HfZr₃S₈ in P4̄3m, #215 by MACE-MPA-0 (machine-learned potential) => average volume per atom 20.8 Å³ per atom
PtO₈ICl in R3, #146 by r2SCAN+rVV10 (remark: doubtful) => hole eff. mass (directional harmonic avg.) 5.054 m_0
tetragonal BaTiO₃ in P4mm, #99, biaxial ε∥ = -0.75%, (001) plane by DFT-PBEsol => calculated band gap 1.78 eV [lab value: unstrained BaTiO3 (P4mm): band gap = 3.55 eV (polycrystal, optical band gap)]
Pt2Si in I4/mmm, +2.4% biaxial strain in the (110) plane by vdW-DF => average volume per atom 17.2 Å³ per atom [lab value: unstrained Pt2Si (I4/mmm): volume = 15.49 Å³/atom (diffraction)]
GeSi₃O₈ in P3, #143 by DFT (r2SCAN) => average electron effective mass 0.61 m_0
RuNiAl₂ in P4/mmm, #123 by DFT-PBEsol => electronic DOS in a window of about ±0.2 eV centered on the Fermi energy 0.356 states/eV per atom, average Fermi velocity 5.268 10⁵ m/s, free-carrier plasma energy averaged over all directions 5.024 eV, ab-plane unscreened plasma frequency 5.248 eV, intraband plasma frequency ωp (E ∥ c) 4.543 eV, ⟨ρλ⟩ (orientational average) 12.07 10⁻¹⁶ Ω m²
Mg₂BrCl₃ in P1̄, #2 by DFT (r2SCAN) (remark: doubtful: it includes the strain energy of another functional's geometry) => ΔEf -2.07 eV atom⁻¹
Mg3SmMnCu in Cmmm by DFT-PBE => ΔEf 0.04 eV atom⁻¹